DFT results

## trigonal CaScNi₂As₂ (No. 164), at the lattice parameters of CaYNi₂As₂
r²SCAN results
calculated band gap: 0.00 eV

## rhombohedral Ca₂ScNbO₆ (No. 148)
r²SCAN results
volume: 12.4 Å³/atom

## monoclinic Pb₄SSe₂Te (No. 10), -0.8% equibiaxial strain in (001)
r²SCAN results
volume: 29.9 Å³/atom

## tetragonal TiNbMoZn (No. 99), -1% uniaxial strain parallel to [001]
r²SCAN results
volume: 15.9 Å³/atom

## BaS3 (P-421m), +0.5% biaxial strain in the (001) plane
revPBE0 results
calculated band gap: 3.28 eV
experiment: BaS3 (P-421m): band gap 2.51 eV (nanostructure, diffuse reflectance)

## cubic ordered CoSi₀.₇₅Ge₁.₂₅ (No. 215)
PET-OMAD-S (machine-learned potential) results
volume: 13.7 Å³/atom

## tetragonal CsRb₃N₆I₂ (No. 75)
rMS-RPBEl results
remark: doubtful
electron effective mass: 0.78 m_e

## Ir3Pd (R-3m)
r²SCAN results
density of states within about 0.2 eV of the Fermi level: 1.038 states/eV per atom
mean Fermi velocity: 5.048 10⁵ m/s

## orthorhombic WSi₃C₄ (No. 38)
GGA-PBEsol results
density of states within about 0.2 eV of the Fermi level: 0.426 states/eV per atom

## rhombohedral potassium hexafluoroiodate (No. 148)
r²SCAN results
volume: 15.6 Å³/atom

## CsRbLi2Cl4 (Amm2)
GGA-PBEsol results
elastic Debye temperature: 200.3 K

## cubic V₃PtN (No. 221)
BEEF-vdW results
volume: 12.2 Å³/atom

## MgPb2SnSe4 (C2/m)
HSE results
volume: 26.7 Å³/atom

## monoclinic Cu₂CdSiSSe₃ (No. 8)
r2SCAN+rVV10 results
calculated band gap: 0.93 eV

## tetragonal ordered AuIn₀.₅Al₁.₅ (No. 115)
optB88-vdW results
formation energy: -0.37 eV/atom

## orthorhombic CaMgSn₂O₆ (No. 44)
rigid-ion Morse (force field) results
volume: 12.0 Å³/atom